Calculated properties

Au2 In4 Pd1 (space group R3̄m, No. 166) by PET-OMat-S (machine-learned potential) → shear modulus (Hill average) 13.72 GPa, Young's modulus (Hill average) 38.33 GPa, elastic constant C11 73.27 GPa, elastic constant C12 63.10 GPa, elastic constant C13 44.06 GPa, elastic constant C33 108.1 GPa
Bi4 Ca1 K2 Rb2 Sr3 (space group Fmm2, No. 42) by GGA-PBEsol → shear modulus (Hill average) 6.78 GPa, Young's modulus (Hill average) 17.64 GPa, Poisson's ratio (Hill average) 0.302, longitudinal speed of sound in a polycrystal 2.350 km/s, transverse speed of sound in a polycrystal 1.252 km/s
La1 N1 Pt1 (space group P4₂/mmc, No. 131) by MACE-MPA-0 (machine-learned potential) → shear modulus (Hill average) 35.54 GPa, Young's modulus (Hill average) 95.86 GPa, elastic constant C11 183.0 GPa, elastic constant C12 100.5 GPa, elastic constant C13 64.52 GPa, elastic constant C33 143.2 GPa
Hg1 Mg1 S2 (space group Pmc2₁, No. 26) by PET-OMAD-S (machine-learned potential) → shear modulus (Hill average) 15.24 GPa, Young's modulus (Hill average) 41.97 GPa, Poisson's ratio (Hill average) 0.377, longitudinal speed of sound in a polycrystal 3.912 km/s, transverse speed of sound in a polycrystal 1.740 km/s, elastic Debye temperature 203.1 K
Ge1 Li2 O4 Rb2 (space group C2/m, No. 12) by MACE-MPA-0 (machine-learned potential) → shear modulus (Hill average) 37.15 GPa, Young's modulus (Hill average) 92.87 GPa, Poisson's ratio (Hill average) 0.250, longitudinal speed of sound in a polycrystal 4.977 km/s, transverse speed of sound in a polycrystal 2.873 km/s, elastic Debye temperature 402.1 K
C2 Cs2 Mg1 O6 (space group R3̄m, No. 166) by MACE-MPA-0 (machine-learned potential) → shear modulus (Hill average) 14.47 GPa, Young's modulus (Hill average) 35.48 GPa, elastic constant C11 99.50 GPa, elastic constant C12 40.65 GPa, elastic constant C13 12.14 GPa, elastic constant C33 6.57 GPa
C4 Ta1 Ti4 (space group I4/m, No. 87) by GFN1-xTB (tight binding) → shear modulus (Hill average) 132.9 GPa, Young's modulus (Hill average) 338.2 GPa, elastic constant C11 464.3 GPa, elastic constant C12 142.0 GPa, elastic constant C13 149.2 GPa, elastic constant C33 421.9 GPa
anti-NiAs-type NbN, P = 2.5 GPa by PET-OMAD-S (machine-learned potential) → shear modulus (Hill average) 175.5 GPa, Young's modulus (Hill average) 441.7 GPa, elastic constant C11 520.1 GPa, elastic constant C12 204.3 GPa, elastic constant C13 187.4 GPa, elastic constant C33 544.9 GPa; vs measured: NbN (hexagonal epsilon-NbN, P63/mmc) at ambient pressure: shear modulus 200.5 GPa (ceramic, 300 K, ultrasonic interferometry); NbN (hexagonal) at ambient pressure: Young's modulus 480 GPa